Computed values

PET-OMat-S (machine-learned potential) gives W3GeSi5 [Fmm2] a volume of 14.0 Å³ per atom.

GGA-PBEsol predicts that zincblende CuCl [F-43m] has a volume of 18.5 Å³ per atom. In experiments on CuCl (F-43m), the volume is 19.90 Å³/atom (diffraction).

AM05 predicts that MgCd4HgSe6 [Cm] has a volume of 28.6 Å³ per atom.

GGA-PBE gives rutile WO2 [P42/mnm] a volume of 11.3 Å³ per atom. Experimentally, WO2 (P21/c) has a volume of 11.09 Å³/atom (diffraction).

MACE-MPA-0+D3(BJ) (machine-learned potential) predicts that thortveitite-type Cd2As2O7 has a volume of 14.2 Å³ per atom. In the lab, it shows a volume of 13.55 Å³/atom (293 K, diffraction).

GGA-PBE gives LiAgBiNbO6 [R3] a volume of 12.9 Å³ per atom.

PET-MAD-S 1.6 (machine-learned potential) gives ZrAs2 [Pnma] a volume of 19.3 Å³ per atom. When it is measured, the volume is 18.87 Å³/atom (diffraction).

GGA-PBE predicts that In9Al2GaAs12 [Cm] has a volume of 28.1 Å³ per atom.

GGA-PBEsol predicts that NiPtAl14 [Cmmm] has a volume of 15.2 Å³ per atom.

GGA-PBE predicts that Nb2AsP [Imm2] has a volume of 16.9 Å³ per atom.

GGA-PBEsol predicts that MnFeTe2 [P-3m1] has a volume of 18.9 Å³ per atom.

MACE-MPA-0+D3(BJ) (machine-learned potential) predicts that PdPtCl4 [Pc] has a volume of 22.6 Å³ per atom.

GGA-PBEsol predicts that Y2BiO2 [I4/mmm] has a volume of 19.7 Å³ per atom.

PET-MAD-S 1.6 (machine-learned potential) predicts that SnGe3 [P3m1] has a volume of 26.1 Å³ per atom.

GGA-PBE gives CsRbSnBr6 [F-43m] a volume of 38.3 Å³ per atom.

GGA-PBE gives HfZr [P-6m2] a volume of 23.0 Å³ per atom.